Simulation summary

r²SCAN run on rock-salt CZr, at a pressure of 2 GPa finished: electron-phonon interaction constant lambda = 0.187, electronic mean free path ℓ at 300 K = 21.95 nm
GGA-PBEsol run on GeSi3 [P3m1] finished: Hill-averaged shear modulus G_H = 59.03 GPa, aggregate Young's modulus Y (VRH) = 144.5 GPa, elastic stiffness coefficient c11 = 176.8 GPa, elastic stiffness coefficient c12 = 49.33 GPa, elastic stiffness coefficient c13 = 33.22 GPa
GGA-PBEsol run on CaCd2P2 [P-3m1], +2.4% biaxial strain in the (0001) plane finished: lowest q = 0 optical phonon frequency ν_opt (minus sign if imaginary) = 72.93 cm-1, isotropic average of the lattice thermal conductivity tensor at 300 K = 3.094 W/m-K, phonon thermal conductivity perpendicular to the c-axis at 300 K = 3.356 W/m-K, phonon thermal conductivity along the c-axis at 300 K = 2.570 W/m-K, directionally averaged lattice thermal conductivity at 300 K without isotope scattering = 3.138 W/m-K
PET-MAD-S 1.6 (machine-learned potential) run on 2H-SiC [P63mc], +1.2% uniaxial strain along [0001] finished: cell volume per atom = 10.5 Å³ per atom; vs measured: unstrained SiC (P63mc): volume 10.34 Å³/atom (diffraction)
PET-OMat-S (machine-learned potential) run on AlGaN2 [R-3m], biaxially strained by -1% in the (11-20) plane finished: cell volume per atom = 8.9 Å³ per atom
r²SCAN run on L12 TiPd3 [Pm-3m] finished: cell volume per atom = 14.8 Å³ per atom; vs measured: volume 13.94 Å³/atom (diffraction)
GGA-PBEsol run on LiMg [P-6m2], lattice fixed to that of LiPt finished: average nearest-neighbor distance ⟨d_NN⟩ = 2.620 Å, ⟨d_NN⟩ (Mg site, 12-fold coordination) = 2.671 Å
DFT-LDA run on Heusler LiNi2Sn finished: formation energy per atom = -0.32 eV per atom
r²SCAN run on AgAl [P3m1] finished: ab-plane ρ × λ = 11.62 10⁻¹⁶ Ω m², ρλ figure of merit for c-axis transport = 13.87 10⁻¹⁶ Ω m²
GGA-PBEsol run on Hf3N4Zr [Pm-3m] finished: mass density = 12.39 g/cc, average nearest-neighbor distance ⟨d_NN⟩ = 2.253 Å, cell parameter a = 4.506 Å, average distance d_avg from Zr to the 6 nearest atoms = 2.253 Å, average distance d_avg from Hf to the 6 nearest atoms = 2.253 Å
GGA-PBEsol run on NiAgRu2 [P4/mmm] finished: Debye temperature from elastic constants = 388.0 K
GGA-PBEsol run on MgO2Zn [P-6m2], -3% (0001) biaxial strain, out-of-plane dimension fixed finished: average nearest-neighbor distance ⟨d_NN⟩ = 1.944 Å, shortest Mg–X distance (X in the first shell) = 1.944 Å, d_max from Mg to its first coordination shell = 2.141 Å
r²SCAN run on MgO2Sn [R3m] (remark: doubtful) finished: c = 19.57 Å
r²SCAN run on fcc Ca [Fm-3m], -4.5% (001) biaxial strain, out-of-plane dimension fixed finished: resistivity ρ at 300 K = 8.4 μΩ·cm; vs measured: unstrained Ca (Fm-3m): resistivity 3.42 μΩ cm (under normal conditions)
GGA-PBEsol run on RbTe2Y [R-3m] finished: electron band mass = 0.45 m_e
GGA-PBEsol run on TiP-type ZrAs [P63/mmc], +2% biaxial strain in the (0001) plane, other dimensions held finished: density of states N(E) averaged over approximately E_F ± 0.2 eV = 0.332 states/eV per atom, ΔE vs. the undeformed cell = 13.13 meV per atom, average in-plane stress (tensile positive) = 5.033 GPa